Q: What does GGA-PBEsol give for Zr3Sb(120) surface (P4_2/n, No. 86)?
A: The surface energy is 1.59 J/m².

Task: estimate the r²SCAN result for Cu7Se4 (Pnma, No. 62).
Answer: magnetic moment 0.00 μB per atom

Q: What does r²SCAN give for Ta14CsSi14N35 (P-6, No. 174)?
A: The formation energy is -1.25 eV per atom.

Task: estimate the r²SCAN+rVV10 result for orthorhombic silicon(IV) sulfide.
Answer: volume 24.3 Å³ per atom
When SiS2 (Ibam) is measured, the volume is 24.96 Å³/atom (diffraction).

Task: estimate the HSE result for Sr2SbO6P (Cmc2_1, No. 36).
Answer: computed least direct gap 3.95 eV and computed band gap with spin-orbit coupling 3.92 eV

Task: estimate the r²SCAN result for SnTiBa3S7 (P6_3, No. 173).
Answer: density 3.84 g/cm³, energy above competing phases 9 meV/atom and cohesive energy 4.68 eV/atom

Task: estimate the r²SCAN+U, scaled to measurement result for Mg2Sn3O8 (P4332) (ion: Mn2+).
Answer: energy of Mn²⁺'s emission from r2SCAN+U 2.47 eV

Task: estimate the r²SCAN+U result for NiGeO6H6 (R-3, No. 148) (remark: the magnetic order is undecided).
Answer: largest atomic moment 1.73 μB, magnetisation 0.00 T and lead of parallel spins over the best other order 0.0 meV per magnetic atom

Q: What does r²SCAN give for YLiH4 (Pban, No. 50)?
A: The density is 2.54 g/cm³, the energy above competing phases is 90 meV/atom and the cohesive energy is 3.05 eV/atom.

Q: What does r²SCAN give for Al2Hf5N3 (R-3m)?
A: The bulk modulus is 181 GPa.

Task: estimate the r²SCAN result for BiPb2KSe4 (R-3m, No. 166).
Answer: volume 30.5 Å³ per atom

Task: estimate the r²SCAN result for Be2NdBN3H (Ama2, No. 40).
Answer: formation energy -1.13 eV per atom